Computed values

## LiC3I (P-1, No. 2)
r2SCAN+rVV10 results
enthalpy of formation: -0.51 eV/atom

## MgV3O6 (P1, No. 1), transition: Curie
r2SCAN+U fit to orders results
spin-wave stiffness constant from a fit to the energies of magnetic configurations: 99 meV Å²

## Co3Sb2O6 (I-43m)
r2SCAN+U results
calculated band gap: 2.47 eV

## BiCdO2I (I4mm)
G0W0 with spin-orbit coupling results
calculated band gap: 2.62 eV
measured: BiCdO2I (alloy, I4/mmm): band gap = 2.52 eV (nanostructure, optical absorption edge)

## vanadium sesquioxide (C2/m, No. 12)
r2SCAN+U results
calculated density: 4.18 g/cm³
ΔE vs. competing phases: 212 meV atom⁻¹
total DOS at the Fermi energy: 0.12 per eV per atom
measured: V2O3 (corundum, R-3c): density = 4.87 g/cm³ (given as specific gravity)

## Zr2Fe3Si4 (Cmce, No. 64)
r2SCAN meta-GGA results
volume: 13.8 Å3/atom

## ZnGaO(PO4) (C2/m, No. 12)
r2SCAN meta-GGA results
magnetization M: 0.00 μB/atom

## BP3N6 (P21, No. 4)
r2SCAN meta-GGA results
incompressibility: 201 GPa